DFT results

| Compound | Space group | System | Method | Remark | Result | measured |
|---|---|---|---|---|---|---|
| η-AuSn4 | Ccce, no. 68 | - | PBE | - | formation energy -0.1 eV/atom | AuSn4 (η, Aea2): formation enthalpy -38.7 kJ/mol (273 K) |
| NASICON-type PbTi4P6O24 | - | neutral vacancy on the Ti sublattice (site 2 of 2), pure-element reservoirs, 35-atom supercell | LAK | doubtful: it includes the strain energy of another functional's geometry | formation energy 18.4 eV | - |
| Ga3AlPAs3 | P1 | Zn substituting for Al, 1 in 4 | PBE | doubtful | substitution energy 1.1 eV | - |
| β-BiI | C2/m | Te substituting for I (site 1 of 2), 1 in 12 | r2SCAN | - | theoretical widest gap near the Fermi level 0.590 eV; theoretical gap between filled and empty levels 0.000 eV | undoped BiI (C2/m): band gap 0.09 eV (ARPES) |
| rhombohedral CrCl3 | - | two-dimensional structure, layer number N = 1 | LAK | - | electron affinity 4.8 eV | - |
| Fe2O3 | R-3c, no. 167 | (0001) surface, 8.9 Å thick | rigid-ion Morse (force field) | - | surface energy 3.7 J/m2 | Fe2O3 (R-3c): mean surface energy 1.35 J/m² (300 K) |
| Pt2In3Al | Cmmm, no. 65 | (010) surface, 18.8 Å thick | PBEsol | - | density of states within about 0.2 eV of the Fermi level 0.431 states/eV per atom | - |
| In2GaAl2Sb5 | Imm2, no. 44 | (100) surface, 4.5 Å thick | PBEsol | - | ionization energy 4.9 eV | - |